compound & symmetry & system & expt. & method & remark & result \\
\hline
orthorhombic YSc$_2$RhAl$_3$Si$_2$ & Amm2, no. 38 & neutral Y on the Al site ($\mathrm{Y_{Al}}$) (site 2 of 2), 36-atom supercell & - & r2SCAN & - & density of states within about 0.4 eV of the Fermi energy 0.379 states/eV per atom \\
Sc4C2SbTe & P-6m2 & neutral Sb-on-Sc antisite (site 2 of 2), 32-atom cell, from the pure elements & - & PBEsol & - & defect formation enthalpy ΔH$_f$ 3.35 eV \\
monoclinic Cd$_3$SSe$_2$ & Cc, no. 9 & As atom occupying a S lattice site ($\mathrm{As_{S}}$), 1 out of 6 & - & r2SCAN & - & total spin magnetic moment of the cell 1 μB; highest spin moment of any atom 0.336 μB \\
rhombohedral CdS & R3m, no. 160 & - & CdS (F-43m): volume = 24.81 Å³/atom (diffraction) & PBEsol & - & cell volume per atom 24.7 A^3/atom \\
orthorhombic LaAgZn$_2$ & Pnma, no. 62 & - & - & PBEsol & - & density of states within about 0.4 eV of the Fermi energy 0.687 states/eV per atom \\
orthorhombic Al$_2$VO$_5$ & Cmcm, no. 63 & (001) face, film thickness 14.3 Å & - & HSE06 & doubtful & electron affinity 5.67 eV \\
tetragonal Zr$_4$CoPt & P4/mcc, no. 124 & - & - & HSE06 & doubtful: it includes the strain energy of another functional's geometry & formation enthalpy -0.44 eV/atom \\
tetragonal Cs$_4$RhO$_4$ & I4/m, no. 87 & (100) face, film thickness 4.3 Å & - & r2SCAN & not the ground state & ionization potential (IP) 1.97 eV \\
CsHSe & - & (100) film, about 10 Å thick (on the ordered crystal's own axes), with Rb for the outermost Cs & - & PBEsol+D3(BJ) & - & electron affinity 1.24 eV \\
YRhPdZn & F-43m & (110) surface, 4.5 Å film & - & LDA & - & E$_{vac}$ − E$_F$ 3.26 eV \\
monoclinic NbWS$_3$Te & Pm, no. 6 & neutral W vacancy ($\mathrm{V_{W}}$), relative to the pure elements, supercell of 36 atoms & - & HSE06+D3(BJ) & doubtful: it includes the strain energy of another functional's geometry & defect formation enthalpy ΔH$_f$ 4.72 eV \\
Rb3FeO3 & C2/m & N substituting for O (5-fold site), 1 in 12 & - & mBEEF & - & total spin magnetic moment of the cell 1.001 μB; highest spin moment of any atom 3.879 μB \\
tetragonal CrMn$_2$Pt & P4/mmm, no. 123 & - & - & PET-OMat-S (machine-learned potential) & - & G$_{VRH}$ 106.3 GPa; Hill-averaged Young's modulus 246.2 GPa; elastic stiffness coefficient c$_{11}$ 218.0 GPa; elastic stiffness coefficient c$_{12}$ 38.74 GPa; elastic stiffness coefficient c$_{13}$ 82.44 GPa; elastic stiffness coefficient c$_{33}$ 247.6 GPa \\
monoclinic FeCo$_4$Ni$_3$ & Pm, no. 6 & - & - & r2SCAN & - & density of states within about 0.4 eV of the Fermi energy 0.909 states/eV per atom; spin polarization near the Fermi level -69.41 %; highest spin moment of any atom 2.913 μB \\
tetragonal NbVFe$_2$ & P4/mmm, no. 123 & W atom occupying a vanadium lattice site ($\mathrm{W_{V}}$), 1 out of 8 & - & PBEsol & doubtful: it relaxed to a cell whose proportions differ from the given one's by over 8% & substitution energy 0.72 eV \\
monoclinic PtSnNb$_2$S$_8$ & Pm, no. 6 & ultrathin sheet, 2-layer & - & r2SCAN & - & E$_{vac}$ − E$_F$ 5.94 eV \\
Au3Cu & Pm-3m & As substituting for Au, 1 in 24 & - & PBEsol & doubtful & density of states within about 0.4 eV of the Fermi energy 0.323 states/eV per atom \\
monoclinic Li$_4$SeO$_5$ & C2/c, no. 15 & (001) face, film thickness 7.8 Å & - & PBEsol & - & ionization potential (IP) 5.43 eV \\
rhombohedral BaMgAu$_2$ & R$\bar{3}$m, no. 166 & - & - & PBEsol & - & θ$_D$ from the mean sound velocity 177.8 K \\
trigonal Pd$_2$SbTe$_3$ & P$\bar{3}$, no. 147 & - & - & HSE12 & - & density of states within about 0.4 eV of the Fermi energy 0.340 states/eV per atom \\
tetragonal ordered HgS$_{0.5}$Se$_{0.5}$ & I$\bar{4}$2d, no. 122 & - & - & HSE06 & - & calculated HOMO-LUMO energy gap ΔE$_{HL}$ 0.042 eV \\
TaNb3Se3S3 & Pm & - & - & LAK & - & density of states within about 0.4 eV of the Fermi energy 0.417 states/eV per atom \\
tetragonal YB$_4$ & P4/mbm, no. 127 & Mo atom occupying an Y lattice site ($\mathrm{Mo_{Y}}$), 1 out of 8 & - & BEEF-vdW & - & density of states within about 0.4 eV of the Fermi energy 0.165 states/eV per atom \\
orthorhombic W$_4$Re$_3$MoSn$_4$ & Amm2, no. 38 & - & - & r²SCAN+rVV10 & - & formation enthalpy 0.09 eV/atom \\
monoclinic Sc$_5$SiSeS$_3$ & Cm, no. 8 & - & - & r2SCAN & - & bulk modulus 94 GPa \\
TiAl6 & C2/m & neutral Ti vacancy, 56-atom cell, Ti-rich & - & PBEsol & - & defect formation enthalpy ΔH$_f$ 1.84 eV \\
TiNb & P4/mmm & - & - & r²SCAN+SOC & - & formation enthalpy 0.09 eV/atom \\
monoclinic CdHg$_2$Zn$_3$Te$_6$ & Cm, no. 8 & neutral Cd on the Hg site ($\mathrm{Cd_{Hg}}$) (site 2 of 2), 36-atom supercell & - & HSE06 & - & calculated maximum bandgap in the neighbourhood of the Fermi energy 1.221 eV; calculated HOMO-LUMO energy gap ΔE$_{HL}$ 1.221 eV \\
monoclinic CsAuSe$_2$S & C2/c, no. 15 & (001) face, film thickness 10.6 Å & - & r2SCAN & - & ionization potential (IP) 5.16 eV \\
BeTlBr3 & C2/m & (001) surface, 5.4 Å film & - & GAM & - & ionization potential (IP) 6.46 eV \\
monoclinic LaPdCuSn$_2$ & P2$_1$/m, no. 11 & (010) face, film thickness 13.4 Å & - & HSE06 & - & E$_{vac}$ − E$_F$ 4.08 eV \\
tetragonal Ca$_3$Ag$_2$Zn & P4/mmm, no. 123 & (101) face, film thickness 6.9 Å & - & r2SCAN & - & average distance from each atom to its closest neighbor 3.020 angstrom; distance between the top and bottom atomic planes of the slab 5.797 angstrom; minimum atomic pair distance r$_{min}$ 2.841 angstrom \\